Compound & Space group & Case & expt. & Method & Remark & Result \\
\hline
Sn3SiO8 & Immm & - & - & r²SCAN & - & net spin moment 0.0 Bohr magnetons per atom \\
cadmium beryllium oxide CdBeO$_2$ & I$\bar{4}$2d & - & - & Boltzmann equation in r²SCAN & - & proportion of κ$_L$ due to wave-like phonon tunnelling at room temperature (Boltzmann equation, r2SCAN) 4.00 %; κ$_{ph}$ anisotropy ratio (max/min, 300 K, r2SCAN-BTE) 1.11; κ$_{lat}$ along the lowest-conductivity axis (T = 300 K, BTE, r²SCAN) 8.26 W/(m K); average phonon linewidth-to-frequency ratio at room temperature from the Boltzmann transport equation with r2SCAN 1.70 %; r2SCAN direction-averaged lattice thermal conductivity κ$_L$ at room temperature 8.8 W/(m K) \\
yttrium rhodium silicide YRhSi & Pnma & - & - & linear response in r²SCAN & - & electron-phonon coupling constant 0.39 \\
Sr-åkermanite (MgO$_7$Si$_2$Sr$_2$) & - & - & - & r²SCAN & - & r2SCAN Boltzmann-transport lattice thermal conductivity κ$_l$ along the best-conducting direction at room temperature 3.17 W/(m K) \\
yttrium vanadium oxide Y$_3$VO$_6$ & Cmc2$_1$ & (131)-oriented surface & - & r²SCAN & may be polar & γ$_{surf}$ 1.2 J m⁻² \\
intermetallic Ca$_3$Pd & Pnma & - & - & r²SCAN & - & transport spin polarisation P$_t$ (negative for minority spin) 0.00 %; smallest unscreened plasma frequency for any polarisation direction 2.34 eV; maximum plasma frequency over all directions 2.85 eV; ρ × λ 28.6 10⁻¹⁶ Ω m²; product of bulk resistivity and mean free path along the most favourable axis 25.0 10⁻¹⁶ Ω m²; worst-axis ρλ product 35.2 10⁻¹⁶ Ω m² \\
Cu$_2$In$_2$SSe$_3$ & C2 & - & - & Boltzmann equation in the hybrid HSE06 & - & wave-like tunneling fraction of κ$_L$ at room temperature from the Boltzmann transport equation with HSE06 1.87 %; lattice thermal conductivity anisotropy ratio κ$_{max}$/κ$_{min}$ at room temperature (BTE, HSE06) 1.12; lattice thermal conductivity along the least conductive direction at room temperature (BTE, HSE06) 5.26 W/(m K); mean relative phonon linewidth at room temperature (BTE, HSE06) 3.09 %; directionally averaged HSE06 κ$_L$ at room temperature 5.52 W/(m K) \\
rubidium sodium oxide RbNaO & P4/nmm & - & - & r²SCAN+rVV10 & - & calculated density 3.96 g/cm^3; energy relative to competing phases -17 meV per atom; atomization energy per atom 2.88 eV/atom \\
intermetallic Na$_{12}$LiTl$_6$ & R$\bar{3}$ & - & - & r²SCAN+rVV10 & - & mean atomic volume 28 Å^3/atom \\
B6As & R-3m & - & - & r²SCAN & - & ε$_∞$ (r2SCAN) 7.41 \\
C$_2$HfN$_4$ & Pbcn & - & - & HSE & - & lattice thermal conductivity along the most conductive direction at room temperature from the Boltzmann transport equation with HSE06 2.95 W/(m K) \\
ordered Cd$_{0.8}$Zn$_{0.2}$Se & I$\bar{4}$ & temperature: 900, bands: hse06, carriers: electrons, doping: 19 & - & derived from AMSET without the carriers' screening of phonons (r²SCAN's bands fitted to HSE06's, with spin-orbit coupling), and from the phonons' Boltzmann equation (r²SCAN+rVV10) & - & n-type zT_max at 900 K with κ$_{lat}$ extrapolated from 300 K 0.294 \\
intermetallic Ti$_2$TcNi & Fm$\bar{3}$m & - & - & r²SCAN & - & net spin moment 0.0 Bohr magnetons per atom \\
BeP$_2$Si & I$\bar{4}$2d & - & - & Meep, on r²SCAN with the gap of HSE06 & - & WGP ER (λ = 193 nm) 24.9 dB; wire-grid transmittance T at λ = 193 nm 40 % \\
AlGeO$_3$ & P$\bar{3}$1m & - & - & a photodiode's simulation (drift-diffusion, with HSE06's gap and AMSET on r²SCAN's bands) & - & photodiode f$_{3dB}$ 8.75 GHz; η × f$_{3dB}$ 8.75 GHz; saturation photocurrent density 560.9 A/cm²; quantum efficiency under 193 nm illumination 100 % \\
yttrium bismuth sulfide YBi$_3$S$_6$ & P2$_1$/m & (10$\bar{2}$)-oriented surface & - & r²SCAN+rVV10 & - & γ$_{surf}$ 0.5 J m⁻² \\
barium titanium oxide BaTi$_2$O$_5$ & Pnma & gap: HSE06, wavelength: 589, thickness: 500 & - & r²SCAN & - & theoretical Kane energy parameter of the lowest vertical band-to-band transition 0.00 eV \\
intermetallic LaPd$_2$Ga$_3$ & P6/mmm & - & - & GGA-PBEsol & - & shear modulus 53 GPa; E 138 GPa \\
SSb$_2$Te$_2$ & R$\bar{3}$m & - & - & r²SCAN+D4 & - & net spin moment 0.0 Bohr magnetons per atom \\
tin oxide Sn$_2$O$_3$ & R$\bar{3}$ & - & - & r²SCAN & - & compression modulus 29 GPa \\
Ti3CBi & Pm-3m & - & - & OFR2 & - & mean atomic volume 16 Å^3/atom \\
Cd$_2$H$_2$O$_6$S & C2/c & - & - & Boltzmann equation in r²SCAN & - & mean fractional phonon linewidth ⟨Γ/ω⟩ at room temperature from r²SCAN 8.7 % \\
AsGe$_2$S$_2$ & C2/m & - & - & r²SCAN & - & V$_{zz}$(As) 5.04 10²¹ V/m²; arsenic quadrupole asymmetry parameter 0.63; nuclear quadrupole resonance frequency of arsenic-75 20.2 MHz; ⁷⁵As quadrupole coupling constant 37.9 MHz \\
MgO$_3$Si & Pbca & - & highest zone-centre phonon = 1152 cm⁻¹ (60 K, polarised infrared reflectance) & r²SCAN & - & maximum phonon frequency ω$_{max}$ at the Gamma point (no NAC) 1151 cm-1; intensity of the strongest IR band in the 770–1250 cm⁻¹ region relative to the total IR intensity at all frequencies 13 %; I$_{IR}$ of the most intense line in the range 770–1250 cm⁻¹ 442 km/mol per formula unit; volume-normalised total infrared band strength in the range 770–1250 cm⁻¹ 34.20 km/mol per Å³; frequency of the strongest IR mode between 770 and 1250 cm⁻¹ 935 cm-1 \\
gallium aluminum nitride Ga$_2$AlN$_3$ & Imm2 & - & - & r²SCAN, harmonic & - & phonon cutoff frequency from r2SCAN 815 cm-1; ω$_{min}$ at cell-doubling q-points (r2SCAN, negative if imaginary) 111 cm-1; band-edge frequency ratio f$_{upper}$/f$_{lower}$ of the first phononic bandgap calculated with r2SCAN (1 if no gap exists) 1.16; harmonic ρc_v(298 K) from r2SCAN 2.492 MJ/(m³·K) \\
AsBaCuFO$_4$ & P2$_1$2$_1$2$_1$ & temperature: 300 & - & Boltzmann equation in the hybrid HSE06 & without scattering by spins & mean phonon thermal conductivity at room temperature from Boltzmann transport with the HSE06 hybrid functional 1.01 W/(m K); lattice thermal conductivity along the least conductive direction at room temperature (BTE, HSE06) 0.79 W/(m K); lattice thermal conductivity anisotropy ratio κ$_{max}$/κ$_{min}$ at room temperature (BTE, HSE06) 1.43 \\
intermetallic FeCo$_5$Al$_4$ & P4/mmm & - & - & Meep, on r²SCAN & - & WGP ER (λ = 365 nm) 22.6 dB; wire-grid transmittance T at λ = 365 nm 65 % \\
thallium silver tin telluride Tl$_2$Ag$_2$SnTe$_4$ & Fmm2 & temperature: 600, phases: crystal & - & r²SCAN & - & crystal volume V at T = 600 K from ab initio MD 33.66 Å^3/atom \\
Al$_2$Ca$_2$MgO$_{12}$Si$_3$ & P$\bar{1}$ & - & - & r²SCAN & - & shear modulus 80 GPa; E 200 GPa \\
kesterite Ag$_2$SnTe$_4$Zn & - & temperature: 900, bands: hse06 & - & Boltzmann transport at a constant relaxation time (r²SCAN's bands fitted to HSE06's, with spin-orbit coupling) & - & S (undoped, T = 900 K) -133 uV/K \\
Ga8O5(BO4)(BO3)3 & Cm & - & Ga8O5(BO4)(BO3)3 (C2/m): band gap = 4.46 eV (powder, sol-gel synthesis) & HSE & - & theoretical band-gap energy 4.8 eV \\
Zr2AlN & P63/mmc & - & - & r²SCAN & - & mean atomic volume 16 Å^3/atom \\